First-principles data

YSc₂In₃N₆ (C2/m), [010] axis strained uniaxially by -0.8%
functional: PET-OMAD-S (machine-learned potential)
atomic volume: 12 Å^3/atom

Ga₇P₄Sb₃ (Cm), Cm ordered phase, 57% dissimilar pairs
functional: HSE06
calculated bandgap: 1.1 eV

In₂SeS (R3m)
functional: SevenNet-0+D3(BJ) (machine-learned potential)
atomic volume: 28 Å^3/atom

Ta₂AsP (Imm2)
functional: PBE
longest As bond length in the first coordination shell: 2.623 Å

CdI2-type HfSe₂, [112̄0] axis strained uniaxially by -0.5%
functional: rev-vdW-DF2
softest optical mode frequency at q = 0 (negative if unstable): 98.43 cm^-1

MgInAlO₄ (Imma)
functional: SevenNet-0+D3(BJ) (machine-learned potential)
remark: without LO-TO splitting
maximum zone-center phonon frequency (no LO-TO splitting): 642 cm^-1

zinc-blende CdTe (F4̄3m)
functional: r2SCAN+D3(BJ)
atomic volume: 34 Å^3/atom
experiment: volume = 34.01 Å³/atom (diffraction)

FePS3 (C2/m), +2.25% biaxial strain in the (001) plane
functional: rVV10
atomic volume: 20 Å^3/atom
experiment: unstrained FePS3 (C2/m): volume = 19.73 Å³/atom (diffraction)

TaWSe₄ (P3̄m1), (0001) plane strained biaxially by +1%
functional: r2SCAN+D3(BJ)
strain perpendicular to the (0001) plane: -0.375 %

CuPt (P4/mmm), under 1.5 GPa pressure
functional: PBE
atomic volume: 14 Å^3/atom

Pb₂SnZrO₆ (P4/mmm)
functional: HSE06
calculated lowest direct band-gap energy E_dir: 3.620 eV

Sn₅Si (P3̄m1)
functional: PW91
GH: 21.52 GPa
Hill Young's modulus EH: 54.76 GPa
elastic tensor component C11: 70.73 GPa
elastic tensor component C12: 28.49 GPa
elastic tensor component C13: 21.51 GPa
elastic tensor component C33: 76.90 GPa